Simulation summary

When hexagonal AlB₂N₂P (P6̄m2) (1 GPa) is calculated with r²SCAN+D3(BJ), the calculated electronic band gap is 0.20 eV.

When tetragonal CuZrSi₂ (P4/nmm) is calculated with DFT-PBE, the lowest zone-centre optic mode frequency (negative when imaginary) is 137.5 cm^-1.

We ran DFT-r2SCAN on a sheet of Na2H6SnSe6 and found that its calculated Eg (direct) is 2.386 eV.

When BaSrZr2O6 (Cmmm) is calculated with DFT-PBEsol, the formation energy is -3.38 eV per atom.

We ran DFT-PBEsol on monoclinic PtHfS₂Se₂ (Pm) ([010]–[100] shear strain: +4.5%) and found that its me* is 0.50 m₀.

We ran DFT-PBE on trigonal In₃P₂As (P3m1) and found that its bulk modulus B is 55 GPa.

When tetragonal Ga₂Sr₃O₅Cl₂ (I4/mmm) is calculated with r²SCAN+D3(BJ), the mh* (harmonic average over directions) is 1.494 m₀.

We ran PET-OMAD-S (machine-learned potential) on orthorhombic SnTiCa₂O₆ (Pmm2) (4 GPa) and found that its atomic volume is 12.1 Å^3/atom.

We ran DFT-PBE on tetragonal Li₂NaF₃ (I4/mmm) (uniaxial strain ε = +2% along [001]) and found that its strain averaged over the two transverse directions is -0.482 %.

When rock-salt mercury(II) sulfide (keeping the CdS lattice) is calculated with DFT-PBEsol, the nearest-neighbor distance averaged over all atoms is 2.703 angstrom and the Hg-site bond length averaged over the 6 nearest neighbours is 2.703 angstrom.

We ran DFT-PBEsol on alpha-elemental iron ((001) in-plane biaxial strain of +1.5%) and found that its total magnetic moment per atom is 2.18 μ_B/atom. In experiments on unstrained Fe (Im-3m), the saturation moment per atom is 2.22 μB (magnetization).

When 4H-carborundum (uniaxial strain ε = -0.5% along [0001]) is calculated with DFT-PBE, the calculated electronic band gap is 2.26 eV. In the lab, unstrained SiC (4H, P63mc) shows a band gap of 3.2 eV (scanning tunnelling spectroscopy).